We ran hybrid DFT (HSE06) on tetragonal KNa₂PO₄ in #114 and found that its calculated band-gap energy is 5.9 eV. We ran HSE06+D3 on zinc blende boron phosphide and found that its calculated band-gap energy is 1.9 eV. In experiments on it, the band gap is 2.0 eV (300 K). We ran hybrid DFT (HSE06) on monoclinic Pb₄Sn₂TaSbO₁₃ in #4 and found that its calculated band-gap energy is 2.5 eV. When rhombohedral ZrTiTe₃ in #148 is calculated with DFT (r2SCAN), the calculated band-gap energy is 0.0 eV. We ran hybrid DFT (HSE06) on monoclinic thallium hexafluorophosphate in #15 and found that its calculated band-gap energy is 7.1 eV. When vanadium dioxide(M1) in #14 (spin-paired calculation) is calculated with r²SCAN+U, the calculated band-gap energy is 0.6 eV. When VO2 (monoclinic M1, P21/c) is measured, the band gap is 0.6 eV. When hexagonal silicon carbide in #173 is calculated with GW (G0W0@r²SCAN), the calculated band-gap energy is 3.7 eV. Measurements on SiC (6H, P63mc) find a band gap of 2.9 eV (300 K, indirect). When hexagonal BeTaN₂ in #186 is calculated with DFT (r2SCAN), the calculated band-gap energy is 0.0 eV. We ran hybrid DFT (HSE06) on monoclinic Cu₂GeO₃ in #15 and found that its calculated band-gap energy is 1.6 eV. When cubic Rh₂Zr₂O₇ in #227 is calculated with DD-r²SCANH with spin-orbit coupling, the calculated band-gap energy is 2.8 eV. When orthorhombic RaAg₂GeO₄ in #23 is calculated with DD-r²SCANH with spin-orbit coupling, the calculated band-gap energy is 2.4 eV. We ran hybrid DFT (HSE06) on InGa3S4 in Pnma and found that its calculated band-gap energy is 2.6 eV. We ran hybrid DFT (HSE06) on Cd2(CN2)F2 in P-3m1 and found that its calculated band-gap energy is 3.4 eV. We ran DFT (r2SCAN) on rhombohedral NaSn₆As₇ in #148 and found that its calculated band-gap energy is 0.0 eV. We ran hybrid DFT (HSE06) on rhombohedral AgSe in #166 and found that its calculated band-gap energy is 0.0 eV. We ran hybrid DFT (HSE06) on trigonal tin(IV) sulfate in #147 and found that its calculated band-gap energy is 5.4 eV.